CuIn3Te5 (Cc) | r2SCAN+rVV10 | formation energy from the elements -0.39 eV/atom
Ni3CuAl4 (P4/mmm), (104) surface, no spin | r2SCAN | work function 4.79 eV
BaTe₂F₁₀ (C2/c) | HSE06+D3 | calculated electronic band gap 6.69 eV
Cr₂Ge (P6̄2m) | r2SCAN | formation energy from the elements 0.02 eV/atom
W₃Mo₃Co₄Be₂C₂ (F4̄3m) | r2SCAN | compression modulus 271 GPa
AlPO₄ (I4̄) | DD-RSH-CAM | calculated energy by which the lowest direct gap exceeds the band gap with the DD-RSH-CAM functional 0.00 eV
VCrCo₂Si₂ (P2₁/m) | r2SCAN | density 6.40 g/cm^3 | energy above the convex hull of competing phases 12 meV atom⁻¹ | cohesion energy 4.94 eV/atom | D(EF) 0.47 per eV per atom
Ba₃MgMn₆Cu₂As₆Te₂ (Imm2) | r2SCAN | max. atomic moment 3.96 μB | magnetization 0.00 T | lowest energy among non-FM spin configurations, referenced to FM -421 meV per magnetic atom
BaSiBi₂ (P1̄) | r2SCAN (remark: the magnetic order is undecided) | net magnetic moment μ 0.01 μB/atom
MnCoRhAs (F-43m) | r2SCAN | max. atomic moment 3.73 μB | magnetization 1.31 T | absolute spin polarisation at the Fermi level 85 % | lowest energy among non-FM spin configurations, referenced to FM 198 meV per magnetic atom
BiSb₂S₅ (P1̄) | r2SCAN+rVV10 | volume 27.5 Å³ per atom
ScMg₃W₆Si₈ (P1) | PBEsol | volume 15.2 Å³ per atom
NbS (Pnma) | r2SCAN | volume 16.0 Å³ per atom; vs experiment: NbS (P-6m2): volume 15.55 Å³/atom (diffraction)
NiNbF₈ (C2/m) | r2SCAN+U+rVV10 | volume 12.2 Å³ per atom
Ti₅O₇ (C2/m), (401) surface plane | r2SCAN | surface energy 1.12 J m⁻²
Y₂In₃N₅ (P6₃/mmc) | r2SCAN | formation energy from the elements -0.70 eV/atom
Y₂Sc₂ZrP₃ (Ama2) | r2SCAN+rVV10 | volume 19.6 Å³ per atom
Zr₂CuSi (Pmmn) | r2SCAN (remark: the magnetic order is undecided) | max. atomic moment 0.22 μB | magnetization 0.00 T | absolute spin polarisation at the Fermi level 0.00 % | lowest energy among non-FM spin configurations, referenced to FM -1 meV per magnetic atom
TiMn3RuP4 (C2/m) | r2SCAN+rVV10 | density 5.71 g/cm^3 | energy above the convex hull of competing phases 56 meV atom⁻¹ | cohesion energy 4.76 eV/atom | D(EF) 0.39 per eV per atom
Pt₃InAs₅ (P3̄) | r2SCAN+rVV10 | formation energy from the elements -0.52 eV/atom
InGaSb4 (C2/m) | r2SCAN+rVV10 | net magnetic moment μ 0.00 μB/atom
CdGaAsO (P6₃mc) | r2SCAN+rVV10 | net magnetic moment μ 0.00 μB/atom
ZrZnBi₂ (Cmc2₁) | r2SCAN+rVV10 | volume 23.9 Å³ per atom
ThFe₂ (P6₃/mmc), (112̄0) surface plane | r2SCAN | work function 3.37 eV
Sr₂GeO₃ (Pnma) | r2SCAN | formation energy from the elements -2.56 eV/atom
Ga₂MoO₅ (C2/c) | r2SCAN | formation energy from the elements -2.06 eV/atom
Zr₈CoNi₅Pd₃Pb₈ (R3m) | PBEsol (remark: the magnetic order is undecided) | max. atomic moment 1.40 μB | magnetization 0.04 T | absolute spin polarisation at the Fermi level 49 % | lowest energy among non-FM spin configurations, referenced to FM 0.0 meV per magnetic atom
Ge₂Sb₂Se₇ (Cmcm) | r2SCAN+rVV10 | volume 29.1 Å³ per atom
Ca₄SiO₂ (Amm2) | r2SCAN (remark: the magnetic order is undecided) | max. atomic moment 0.29 μB | magnetization 0.01 T | absolute spin polarisation at the Fermi level 3 %
Hf₂Mn₃SiH₃ (R3m) | r2SCAN | formation energy from the elements -0.38 eV/atom
Ag₃V₄O₁₂ (C2) | r2SCAN | modulus of elasticity in shear 15 GPa | tensile modulus 42 GPa
FeAs3 (Im-3) | r2SCAN | density 6.49 g/cm^3 | energy above the convex hull of competing phases 22 meV atom⁻¹ | cohesion energy 3.40 eV/atom | D(EF) 0.11 per eV per atom